crystal  symmetry  system  method  result  experiment
Mn2Al3Si3O11(OH)3  P21/m  -  PBE+U  calculated band gap 3.89 eV  -
corundum-type V2O3  -  -  vdW-DF2  bulk modulus 190 GPa  bulk modulus 197 GPa (powder, synchrotron X-ray diffraction in helium to 18.9 GPa)
zinc-blende InSb  -  -  rVV10  isotropic shear modulus 18.0 GPa; isotropic Young's modulus 46.4 GPa; isotropic Poisson's ratio 0.291; elastic constant C11 52.5 GPa; elastic constant C12 29.2 GPa; elastic constant C13 29.2 GPa  shear modulus 22.1 GPa (isotropic average of measured elastic constants), Young's modulus 61.9 GPa (zincblende, isotropic polycrystal average), Poisson's ratio 0.298 (isotropic average of measured elastic constants), C11 67.2 GPa (ZnS type, single crystal, adiabatic), C12 36.7 GPa (ZnS type, single crystal, adiabatic)
D022 VNi3  I4/mmm  -  AM05  spin moment of V 0.00 μB; spin moment of Ni 0.00 μB  -
monoclinic Ni3Sn4 intermetallic  C2/m  -  r²SCAN0  isotropic shear modulus 60.4 GPa; isotropic Young's modulus 156 GPa; isotropic Poisson's ratio 0.292; elastic constant C11 228 GPa; elastic constant C12 85.4 GPa; elastic constant C13 71.9 GPa  shear modulus 50 GPa (293 K, from Young's modulus and Poisson's ratio measured in compression), Young's modulus 133.3 GPa (293 K, static compression test), Poisson's ratio 0.33 (298 K)
rock-salt NaF  Fm-3m  -  DFT (PBE)  TO phonon at Γ 224 cm⁻¹  zone-centre TO phonon 234 cm⁻¹
tetragonal KN3  -  -  HSE06+D3  formation energy -0.16 eV per atom  formation enthalpy -1.4 kJ/mol (298 K)
antiferroelectric orthorhombic NaNbO3  Pbcm  on the r2SCAN structure  HSE06 with spin-orbit coupling  calculated least direct gap 3.85 eV  smallest direct gap 4.45 eV (295 K, spectroscopic ellipsometry)